Computed values

orthorhombic tin monoselenide in Pnma, no. 62, isolated sheet, 2-layer by PBE0@PBE => IP 4.83 eV [observed: SnSe (orthorhombic (GeS-type, Pnma)): ionisation energy = 4.92 eV ((100) face, XPS secondary cut-off)]
Ga2CO in P3m1, no. 156 by GGA-PBE => enthalpy of formation -0.46 eV/atom